HSE06 hybrid DFT run on Mg2NiCu3 (R-3m, no. 166) finished: electronic density of states near the Fermi level (within about 0.2 eV) = 0.222 states/eV per atom
DFT-LDA run on MgV2S4 (Fd-3m, no. 227), spins tetrahedral finished: theoretical E_gap = 0.00 eV
PET-OMAD-S (machine-learned potential) run on Ir7Hg (Fm-3m, no. 225) (remark: without LO-TO splitting) finished: maximum zone-center phonon frequency (no LO-TO splitting) = 212 cm-1
PET-OMat-S (machine-learned potential) run on Ca2NiO3F (P4/nmm, no. 129) finished: average volume per atom = 12.4 A^3/atom
DFT-LDA run on PoBiBr (P3m1, no. 156), +3% uniaxial strain along [11-20], other dimensions held finished: conduction-band effective mass = 0.12 m₀
r2SCAN meta-GGA run on Au5SnAs2 (Immm, no. 71) finished: electronic density of states near the Fermi level (within about 0.2 eV) = 0.353 states/eV per atom
GGA-PBEsol run on Ag2SiO3 (P212121, no. 19) finished: average volume per atom = 13.2 A^3/atom; vs experiment: volume = 13.35 Å³/atom (diffraction)
GGA-PBEsol run on SrMgS2O8 (R-3, no. 148) finished: c33 = 79.13 GPa, c44 = 41.71 GPa, Poisson's ratio (Hill) = 0.240, vL (polycrystal) = 5.583 km/s, polycrystalline shear wave velocity = 3.267 km/s, Debye characteristic temperature from elastic data = 475.5 K